Ga3AsP2O12 (C2, #5), +0.8% (100) biaxial strain; DFT (r2SCAN); frequency of the lowest Γ-point optical mode (negative values denote imaginary frequencies) 48.85 1/cm; direction-averaged optical dielectric constant 2.691; direction-averaged n(0) 1.641
Cs2BrI (P4/mmm), -0.5% biaxial strain in the (001) plane; DFT (LDA); theoretical band-gap energy 3.31 eV
Zn2SO4 (P2/c, #13), -1.5% (001) biaxial strain; MACE-MPA-0+D3(BJ) (machine-learned potential); cell volume per atom 14.1 A^3/atom
HfPtS2Se2 (Pm), +4.5% shear strain between [010] and [100]; DFT (PBE); m_h* (harmonic average over directions) 0.582 mₑ
SrSnGe2 (P4/mmm), at 0.5 GPa; DFT (r2SCAN); cell volume per atom 24.0 A^3/atom
NbTi5C3N3 (P3m1, #156), -3% [1-100] uniaxial strain; DFT (PBE); theoretical band-gap energy 0.00 eV
Zn3Sn2CdO6 (Pmm2, #25), 6 GPa; PBE+D3(BJ); cell volume per atom 12.4 A^3/atom
Al3Li (P6_3/mmc, #194); revPBE; theoretical band-gap energy 0.00 eV
LiCuCl2 (P4/mmm); optB88-vdW; cell volume per atom 17.0 A^3/atom
Ni2Pd2SiGe3 (Pm, #6), +3% (001) biaxial strain; DFT (PBEsol); cell volume per atom 14.5 A^3/atom
Y2Si2O7 (P21/m); PET-OMat-S (machine-learned potential); cell volume per atom 13.2 A^3/atom; vs experimental value: volume 12.79 Å³/atom (diffraction)
In3GaSe3S, sheet, +2.4% biaxial strain in its plane; HSE06@PBE (remark: doubtful); ionisation energy 6.25 eV
NbPCl (P-6m2), at 3 GPa; PBE+D3(BJ); cell volume per atom 17.5 A^3/atom
HfAl2BaO6 (P4/mmm, #123); MACE-MPA-0+D3(BJ) (machine-learned potential) (remark: without LO-TO splitting); highest optical phonon frequency at Γ 859 1/cm
In2Ga (P-3m1, #164); DFT (PBEsol); cell volume per atom 23.2 A^3/atom
Fe4AlLiSe8 (F-43m, #216); DFT (PBEsol); magnetic moment 0.29 μB per atom